First-principles data

V3In (space group Pm-3n), pressure: 6 GPa
functional: DFT-HSE06
remark: without LO-TO splitting
top zone-centre optical mode: 265 cm^-1

Rb2La2SSe3 (space group P3m1), fixed Cs2La2SSe3 cell
functional: evGW0@r²SCAN
calculated direct band gap: 4.181 eV

SbPO4 (space group Cmcm)
functional: DFT-PBEsol
ΔEf: -1.96 eV/atom

YAgNi (space group Imma)
functional: DFT-PBEsol
D(E) averaged from about 0.2 eV below to about 0.2 eV above EF: 0.671 states/eV per atom
G_VRH: 39.26 GPa
modulus of elasticity (Hill average): 105.1 GPa
unscreened plasma energy averaged over polarisation directions: 3.815 eV
directionally averaged resistivity–mean free path product: 13.64 10⁻¹⁶ Ω m²
Poisson's ratio (Voigt–Reuss–Hill average): 0.339

CaTlAlS4 (space group Cmcm)
functional: DFT-PBEsol
wavenumber of the lowest-lying optical phonon at the Brillouin zone centre (negative if imaginary): -32.70 cm^-1

SrTa2O6 (space group C2/m), +1.2% [100]/[010] shear strain
functional: DFT-r2SCAN
remark: without LO-TO splitting
top zone-centre optical mode: 859 cm^-1

Sn5C4Ge (space group I-4)
functional: DFT-HSE06
calculated direct band gap: 1.042 eV
hole eff. mass (directional harmonic avg.): 0.171 m₀

TiAg5 (space group P4/mmm)
functional: EAM (force field)
remark: without LO-TO splitting
top zone-centre optical mode: 223 cm^-1

PbTe (space group P63/mmc), -0.8% uniaxial strain parallel to [11-20]
functional: DFT-HSE06
calculated direct band gap: 0.501 eV
E_strained − E_unstrained: 0.280 meV/atom
σ_uniaxial (tensile > 0): -0.313 GPa
measured: unstrained PbTe (rocksalt, Fm-3m): smallest direct gap 0.32 eV (300 K)

2H-SiC (space group P63mc), +1.6% (11-20) biaxial strain
functional: WC
E_strained − E_unstrained: 8.983 meV/atom
mean in-plane stress (negative in compression): 8.303 GPa

Mg2SiO4 (space group P-3m1), +2.4% uniaxial strain along [1-100], other dimensions held
functional: DFT-r2SCAN
remark: without LO-TO splitting
top zone-centre optical mode: 972 cm^-1
measured: unstrained Mg2SiO4 (Fd-3m): highest zone-centre phonon 834 cm⁻¹ (Raman)

Ca2AgCd (space group Fm-3m), on the lattice of Ca2AgIn
functional: DFT-r2SCAN
electron-phonon coupling parameter: 0.373
conduction-electron mean free path at 300 K: 8.799 nm

Li2CrOCl5 (space group Cm)
functional: mTASK
magnetic moment: 0.11 μB/atom

YbPd2Si2 (space group I4/mmm), fixed YbNi2Si2 cell
functional: DFT-HSE06
calculated band gap: 0.00 eV
measured: unstrained YbPd2Si2 (ThCr2Si2 type, I4/mmm): band gap 0 eV (a metal, no gap)

NiN (space group F-43m)
functional: DFT-PBEsol
remark: without LO-TO splitting
top zone-centre optical mode: 556 cm^-1

Nb3GaC2 (space group P63/mmc)
functional: SOGGA11
ΔEf: -0.79 eV/atom